Simulation summary

cubic InAgPtSc (F-43m, #216) | optB88-vdW | density of states N(E) averaged over approximately E_F ± 0.2 eV 0.549 states/eV per atom | average Fermi velocity 5.482 10⁵ m/s
tetragonal Mo5Ta3 (P4mm, #99) | EAM (force field) | Voigt–Reuss–Hill shear modulus 97.05 GPa | isotropic Young's modulus in the Voigt–Reuss–Hill (VRH) scheme 255.3 GPa | single-crystal elastic constant C11 345.9 GPa | single-crystal elastic constant C12 169.2 GPa | single-crystal elastic constant C13 171.5 GPa | single-crystal elastic constant C33 354.8 GPa
cubic SnCoSm3 (Pm-3m, #221) | PET-OMat-S (machine-learned potential) (remark: without LO-TO splitting) | ω_max(Γ) 158 cm⁻¹
tetragonal ordered Nb0.125Ta0.875 (P4/mmm, #123) | HSE06 | formation energy from the elements 0.0 eV per atom
trigonal BiMgRaH (P3m1, #156) | r²SCAN+SOC | reciprocal of the direction-averaged inverse hole effective mass 0.247 m₀
orthorhombic Pt3ScLu2Li3Si3 (Imm2, #44) | HSE06 | calculated smallest valence-to-conduction band gap at the same k-point 1.555 eV
CdZn4S3Se2 (R3m) | DSH | calculated band gap 2.8 eV
Ti4Cu (I4/mmm) | PBEsol | in-plane ρ_0 × λ (⊥ c) 11.62 10⁻¹⁶ Ω m² | c-axis resistivity–mean free path product 18.04 10⁻¹⁶ Ω m² | Poisson's ratio (Voigt–Reuss–Hill average) 0.324 | aggregate compressional wave velocity V_P 5.867 km/s | aggregate shear-wave velocity V_S 2.994 km/s | Debye temperature from elastic wave velocities 400.3 K
YZr2N3 (I4/mmm), +1% biaxial strain in the (001) plane | r²SCAN+SOC | calculated band gap 0.0 eV
rhombohedral MgK2RbCsAs2 (R3m, #160) | BLYP | reciprocal of the direction-averaged inverse hole effective mass 1.647 m₀
triclinic Cs2Sb2STe2Se (P1, #1), fixed Rb2Sb2STe2Se cell | DD-RSH-CAM | calculated band gap 2.2 eV
tetragonal RuCrZrTi (P4mm, #99) | WC | magnetization M 0.4 Bohr magnetons per atom
hexagonal AuCaSi (P-6m2, #187), fixed SrAuSi cell | optPBE-vdW | density of states N(E) averaged over approximately E_F ± 0.2 eV 0.480 states/eV per atom | average Fermi velocity 6.294 10⁵ m/s
tetragonal ordered Ga0.2Al0.8Sb (I-4, #82) | r2SCAN | cell volume per atom 29 Å3/atom
orthorhombic ordered SiSe1.5S0.5 (Fmm2, #42) | r2SCAN (remark: doubtful: it relaxed to a cell whose proportions differ from the given one's by over 8%; without LO-TO splitting) | ω_max(Γ) 340 cm⁻¹
monoclinic WO3 (P2_1/c, #14) | HSE06 | cell volume per atom 14 Å3/atom [measured: WO3 (P4/nmm): volume = 13.83 Å³/atom (diffraction)]
orthorhombic NiMg2O3 (Immm, #71), uniaxial [100] strain of -1.5% | r²SCAN+rVV10 | cell volume per atom 9 Å3/atom
cubic SnFe2Mn (Fm-3m, #225) | HSE06 (remark: not the ground state) | magnetization M 2.5 Bohr magnetons per atom [measured: SnFe2Mn (P63/mmc): saturation moment per atom = 1.468 μB (polycrystal, 10 K)]
rhombohedral Ca2BN2I (R-3m, #166) | PBEsol (remark: without LO-TO splitting) | ω_max(Γ) 1735 cm⁻¹
BaCa3S4 (Cmmm) | LDA (VWN) | calculated smallest valence-to-conduction band gap at the same k-point 2.022 eV
CdPb3S3Se (R3m) | r2SCAN | calculated band gap 0.9 eV
trigonal ZrSc2SrO6 (P-3m1, #164) | r2SCAN | formation energy from the elements -3.6 eV per atom
trigonal VBrCl (P3m1, #156) | LDA (remark: not the ground state; without LO-TO splitting) | ω_max(Γ) 269 cm⁻¹
ε-FeSi (P213) | r2SCAN | lowest optical phonon frequency at Γ (imaginary shown as negative) 231.9 cm⁻¹ | average κ_L at 300 K 27.61 W/(m K) | orientation-averaged phonon thermal conductivity at 300 K for isotopically pure material 28.41 W/(m K) [measured: thermal conductivity = 10 W/(m K) (298 K)]
trigonal B4N2PAs (P3m1, #156), P = 12 GPa | HSE06 (remark: without LO-TO splitting) | ω_max(Γ) 1092 cm⁻¹
MoWF10 (P-1) | LDA | magnetization M 0.2 Bohr magnetons per atom
KScSeTe (R3m) | HSE06 | calculated smallest valence-to-conduction band gap at the same k-point 2.398 eV
orthorhombic Ga3InP3As (Amm2, #38), uniaxial [001] strain of -1% | PBEsol | lowest optical phonon frequency at Γ (imaginary shown as negative) 56.87 cm⁻¹
tetragonal GaMnIr2 (P4/mmm, #123) | r2SCAN (remark: without LO-TO splitting) | ω_max(Γ) 280 cm⁻¹
orthorhombic Sn2F3Cl (Cmcm, #63) | r²SCAN+SOC | cell volume per atom 21 Å3/atom [measured: Sn2F3Cl (P212121): volume = 20.39 Å³/atom (diffraction)]
Pd3Zn (Pm-3m) | LDA | lowest optical phonon frequency at Γ (imaginary shown as negative) 144.0 cm⁻¹
tetragonal NaMg4SbBi2 (P4/mmm, #123) | LDA | cell volume per atom 29 Å3/atom